DFT results

| formula | space group | case | method | remark | volume [Å^3/atom] | lab value |
|---|---|---|---|---|---|---|
| GeO₄Si | Cmmm, No. 65 | - | DFT (LDA) | - | 8 | - |
| HfNbSi₄Ti₂ | Pmmm, No. 47 | (001) biaxial strain, ε = -2.4% | DFT (PBE) | - | 15 | - |
| Cd₃HgS₄ | P3m1, No. 156 | +1% strain applied along the [112̄0] axis | DFT (r2SCAN) | - | 26 | - |
| lead zirconate titanate 50/50 | P4mm, No. 99 | (001) biaxial strain, ε = -2% | PET-OMat-S (machine-learned potential) | - | 15 | - |
| rock-salt AlAs | Fm-3m | - | DFT (PBEsol) | - | 18 | AlAs (F-43m): volume = 22.67 Å³/atom (diffraction) |
| Pt₂SSe₃ | P1, No. 1 | - | optB88-vdW | doubtful: it relaxed to a cell whose proportions differ from the given one's by over 8% | 22 | - |
| AlAsBN | P3m1, No. 156 | - | PET-OMat-S (machine-learned potential) | - | 13 | - |
| CaPd2Ge2 | I4/mmm | - | AM05 | - | 19 | - |